Calculated properties

compound & symmetry & case & method & remark & E$_{form}$ [eV/atom] & measured \\
\hline
BeAl2O4 & Pnma & - & revPBE & - & -2.8 & formation enthalpy = -2301 kJ/mol, or -3.4066 eV/atom (298 K) \\
hexagonal GaS & - & - & PET-OMATPES (a learned potential that was trained on r2SCAN), at its own relaxed structure and not DFT's & - & -0.8 & formation enthalpy = -209.3 kJ/mol (298 K) \\
GaBr$_3$ & P2$_1$/c, no. 14 & based on the r²SCAN-rVV10 crystal structure & RPA & - & -1.0 & GaBr3 (phase not stated): formation enthalpy = -92.4 kcal/mol, or -1 eV/atom (298 K) \\
NbPt3 & P21/m & - & BEEF-vdW, with its ensemble's spread & - & -0.6 & - \\
Sc5Pb3 & P63/mcm & - & revTPSS & - & -0.5 & formation enthalpy = -490.4 kJ/mol (high-temperature direct synthesis calorimetry) \\
BaNd2Ti3O10 & P21/m & - & r2SCAN+D3 & it relaxed far from the starting structure & -3.6 & - \\
rock-salt MnO & Fm-3m & - & revPBE+D3 & D3 may have made this false & -1.5 & formation enthalpy = -385.1 kJ/mol (cubic, 298 K) \\
AuCu3-type LuPd$_3$ & - & - & optB86b-vdW & - & -0.9 & - \\
PtHg$_2$ & P4/mmm, no. 123 & - & optB86b-vdW & - & 0.0 & formation enthalpy = -5.5 kcal/mol \\
B20 PtAl & - & - & MACE-MPA-0 (a learned potential that was trained on PBE), at its own relaxed structure and not DFT's & - & -1.1 & formation enthalpy = -199.9 kJ/mol (quoted from the de Boer and Pretorius compilations) \\
L12 Mn3Ir & Pm-3m & - & PBE0 & - & -0.3 & - \\
Cu$_2$NiSn & Fm$\bar{3}$m, no. 225 & - & HSE06+D3 & - & -0.1 & Cu2NiSn (alloy, Fm-3m): formation enthalpy = -56.39 kJ/mol, or -0.1461 eV/atom (298 K, tin solution drop calorimetry) \\
Li$_3$NiCoMnO$_6$ & C2, no. 5 & - & HSEsol & - & -1.9 & - \\
CeB$_4$ & P4/mbm, no. 127 & - & B3LYP & - & -0.6 & - \\
iseite (Mn$_2$Mo$_3$O$_8$) & - & - & BLYP & - & -1.9 & - \\
Ni$_2$B & I4/mcm, no. 140 & - & RPBE & - & -0.3 & formation enthalpy = -63.8 kJ/mol, or -0.22 eV/atom (tetragonal, 298 K) \\
B2 RhGa & Pm$\bar{3}$m, no. 221 & - & r2SCANh & - & -0.8 & formation enthalpy = -146.4 kJ/mol (powder, high-temperature direct synthesis calorimetry) \\
Tl$_3$TaS$_4$ & I$\bar{4}$3m, no. 217 & - & r2SCAN0 & - & -0.9 & - \\
cubic Laves phase NbCo$_2$ & - & - & PET-OMATPES (a learned potential that was trained on r2SCAN), at its own relaxed structure and not DFT's & - & -0.1 & formation enthalpy = -13.7 kcal/mol (298 K) \\
Zr$_2$SnC MAX phase & - & - & MS2 & - & -0.9 & - \\
alpha-SrTa$_2$O$_6$ & - & - & revPBE+D3 & - & -3.0 & - \\
orthorhombic CsPbBr$_3$ & - & - & optB86b-vdW & it relaxed far from the starting structure & -1.3 & - \\
ErSi & Cmcm, no. 63 & - & DFT (PBE) & - & -0.8 & - \\
magnetite (Fe$_3$O$_4$) & Fd$\bar{3}$m, no. 227 & - & PBE0 & - & -1.7 & formation enthalpy = -1.654 eV/atom (cubic, 293 K) \\
RhPb & P6/mmm & - & BEEF-vdW, with its ensemble's spread & - & 0.0 & formation enthalpy = -33 kJ/mol (high-temperature direct synthesis calorimetry) \\
Heusler Ni$_2$TiGa & - & - & BEEF-vdW, with its ensemble's spread & - & -0.5 & formation enthalpy = -170 kJ/mol (give or take 0.023, by high-temperature direct reaction calorimetry) \\
Ti4O7 & P-1 & - & vdW-DF3-opt2 & - & -3.2 & formation enthalpy = -3404.5 kJ/mol, or -3.2078 eV/atom (single crystal, 298.15 K, 3rd law equilibria) \\
zircon-type YCrO$_4$ & - & - & r2SCAN+D3 & D3 may have made this false & -2.9 & - \\
Bi$_2$O$_2$Se & I4/mmm, no. 139 & - & HSE06 hybrid DFT & - & -0.9 & formation enthalpy = -437.7 kJ/mol (298 K, temperature dependence of measured decomposition pressure) \\
gamma′-Fe$_4$N & - & - & r2SCAN-L & - & -0.1 & formation enthalpy = -0.02487 eV/atom (powder, 298 K, oxide-melt solution calorimetry) \\
marcasite-type FeSe$_2$ & Pnnm, no. 58 & - & DFT (PBE) & - & -0.4 & formation enthalpy = -109 kJ/mol (give or take 0.052, at 298 K) \\
LaCuOTe & P4/nmm, no. 129 & - & revPBE & - & -1.8 & - \\